Calculated properties

ClLiO6Pt (P312, trigonal) by PBE -> bulk modulus 74 GPa
Na9Si4 (Cmcm, orthorhombic) by PET-OMat-S (machine-learned potential) -> bulk modulus 20 GPa
Hg2Zn4Se3Te3 (P3m1) by r2SCAN -> bulk modulus 51 GPa
Cd2Zr (P63/mmc, hexagonal) by SevenNet-l3i5 (machine-learned potential) -> bulk modulus 93 GPa
α-CsPbI3 (Pm-3m) by PBE+D3(BJ) -> bulk modulus 18 GPa; vs expt.: CsPbI3 (Pnma): bulk modulus 14 GPa (powder, synchrotron XRD in a diamond anvil cell)
MnFeAuAl (F-43m) by MACE-MPA-0 (machine-learned potential) -> bulk modulus 148 GPa
In5AlAs2Sb4 (P3m1) by PET-OMAD-S (machine-learned potential) -> bulk modulus 46 GPa
AsGaInSb (R3m, rhombohedral) by LDA -> bulk modulus 58 GPa
palladium monosilicide (P213, cubic) by MACE-MPA-0 (machine-learned potential) -> bulk modulus 116 GPa
CuAl2O4 (Fd-3m) by CHGNet 0.3.0 (machine-learned potential) -> bulk modulus 187 GPa
Ag2CoCu (R3m, rhombohedral) by EAM (force field) -> bulk modulus 126 GPa
zinc metagermanate ilmenite by PBE -> bulk modulus 163 GPa